Task: estimate the HSE06 result for orthorhombic O8 Sr2 Ti3 in #35 (remark: without LO-TO splitting).
Answer: highest Γ-point phonon frequency 793 cm-1

Q: What does r²SCAN give for orthorhombic lithium titanium silicate in #62 (remark: without LO-TO splitting)?
A: The highest Γ-point phonon frequency is 1043 cm-1.

Task: estimate the r²SCAN+U result for beta-iron(II) molybdate (remark: without LO-TO splitting).
Answer: highest Γ-point phonon frequency 953 cm-1
Measurements on FeMoO4 (C2/m) find a highest zone-centre phonon of 926 cm⁻¹ (nanostructure, Raman).

Task: estimate the HSE06 result for Al2Si2O7 in C2/c (remark: without LO-TO splitting).
Answer: highest Γ-point phonon frequency 1135 cm-1

Task: estimate the r²SCANh result for Al2Ge2O7 in C2/c (remark: without LO-TO splitting).
Answer: highest Γ-point phonon frequency 997 cm-1

Task: estimate the r²SCAN result for orthorhombic As24 O41 V2 in #16 (remark: without LO-TO splitting).
Answer: highest Γ-point phonon frequency 824 cm-1

Q: What does r²SCAN+U give for MnFeGaO4 in Imma (remark: without LO-TO splitting)?
A: The highest Γ-point phonon frequency is 666 cm-1.

Task: estimate the r²SCAN+U result for orthorhombic Ba2 Mn1 O5 Ti1 in #46 (remark: without LO-TO splitting).
Answer: highest Γ-point phonon frequency 738 cm-1

Task: estimate the HSE06 result for orthorhombic strontium tellurate in #60 (remark: without LO-TO splitting).
Answer: highest Γ-point phonon frequency 807 cm-1

Task: estimate the r²SCANh result for monoclinic O6 Si2 Zr1 in #15 (remark: without LO-TO splitting).
Answer: highest Γ-point phonon frequency 1124 cm-1

Q: What does r²SCAN+U give for monoclinic barium trimolybdate in #14 (remark: without LO-TO splitting)?
A: The highest Γ-point phonon frequency is 1001 cm-1.

Q: What does r²SCANh give for rhombohedral Na2 O6 Te1 Ti1 in #146 (remark: without LO-TO splitting)?
A: The highest Γ-point phonon frequency is 720 cm-1.